Calculated properties

According to r2SCAN, PdSnTe2S2 (space group P2/m) has an atomic volume of 25.0 Å³ per atom. According to LDA, Hf2ZrPb3O9 (space group Pm) has a ΔH_f of -2.91 eV per atom. According to LDA, Al2In (space group I4/mmm) has a N(E) within ~0.2 eV of E_F of 0.434 states/eV per atom. At the PET-OMat-S (machine-learned potential) level, TaYLi (space group P63/mmc) shows a compression modulus of 62 GPa. According to PBEsol, ScIn3O6 (space group R3) has a cell length a of 5.464 Å, a c of 14.50 Å, a crystallographic density D_x of 6.449 g/cc, an average nearest-neighbor distance of 2.104 Å, a shortest O nearest-neighbour distance of 2.069 Å and a longest O–X distance (X = first-shell neighbor) of 2.273 Å. According to LDA, NbTi2HfSi8 (space group Amm2) (remark: doubtful: it includes the strain energy of another functional's geometry) has a ΔH_f of -0.62 eV per atom. According to PBE, zincblende CdS ((111) plane strained biaxially by +3%, remaining dimensions unchanged) (remark: doubtful) has an orientationally averaged electronic relative permittivity ε_r,∞ of 6.611 and an isotropically averaged refractive index n(λ → ∞) of 2.571. As measured, unstrained CdS (hawleyite, F-43m) has a refractive index of 2.5 (at 589 nm). As measured, unstrained CdS (zincblende, F-43m) has an electronic permittivity of 5.27. According to PBE, Ru2CeSi2 (space group I4/mmm) has a lowest ω_opt(Γ) (< 0 if imaginary) of 114.1 cm^-1. At the PET-OMat-S (machine-learned potential) level, GeSiS2Se2 (space group C2) (remark: doubtful: it relaxed to a cell whose proportions differ from the given one's by over 8%; without LO-TO splitting) shows a highest optical phonon frequency at Γ of 497 cm^-1. According to revPBE, FeVC (space group P3m1) has a magnetic moment per atom of 0.45 μB/atom. At the GFN1-xTB (tight binding) level, NiSi2 (space group Fm-3m) (biaxially strained by +1% in the (001) plane) shows an atomic volume of 15.0 Å³ per atom. Measurements on unstrained NiSi2 (Fm-3m) find a volume of 13.17 Å³/atom (diffraction). According to rev-vdW-DF2, Sn2AsF (space group Pmn21) has a theoretical E_gap of 0.30 eV. At the r2SCAN level, TaN (space group P-62m) (biaxially strained by +1.5% in the (10-10) plane) shows a c of 2.957 Å, a crystallographic density D_x of 13.90 g/cc, an average nearest-neighbor distance of 2.090 Å, a shortest Ta nearest-neighbour distance of 2.040 Å, a longest Ta–X distance (X = first-shell neighbor) of 2.194 Å and a strain component in the direction normal to (10-10) of -0.992 %. When unstrained TaN (hexagonal, P-62m) is measured, the density is 14.36 g/cm³ (theoretical (X-ray) density). When unstrained TaN (ε, hexagonal, P-62m) is measured, a = 5.185, c = 2.908 Å (powder, Debye-Scherrer X-ray diffraction). According to PBEsol, YTaO4 (space group P-4m2) (at 6 GPa) (remark: doubtful) has an average electron effective mass of 0.64 m_e. According to LDA, A7 Sb (biaxially strained by -1% in the (0001) plane) (remark: doubtful) has a N(E) within ~0.2 eV of E_F of 0.095 states/eV per atom. At the PBEsol level, Re2InNaO8 (space group I-4) shows a theoretical E_gap of 1.69 eV.